1. wolfram [P6₃/mmc]: LAK volume 16.6 Å³/atom; vs lab value: W (Im-3m): volume 15.85 Å³/atom (298 K, diffraction)
2. CdMgV₄O₈ [F4̄3m]: SevenNet-l3i5 (machine-learned potential) volume 11.8 Å³/atom
3. BaSrZr₂O₆ [P4/mmm]: WC volume 14.4 Å³/atom
4. WMoS₄ [P6̄m2], ε_biax = +2.4% in the (0001) plane: PBE+D3(BJ) volume 18.0 Å³/atom
5. NaAsSeTe [P3m1]: AM05 volume 34.4 Å³/atom
6. Zr3Se4Te2 [P-3m1]: rev-vdW-DF2 volume 26.7 Å³/atom
7. NbTa₂O₆ [P3̄m1], ε_biax = -1.2% in the (0001) plane: CHGNet 0.3.0 (machine-learned potential) volume 10.5 Å³/atom
8. rock-salt LiCl [Fm-3m]: RPBE volume 18.3 Å³/atom; vs lab value: volume 17.00 Å³/atom (diffraction)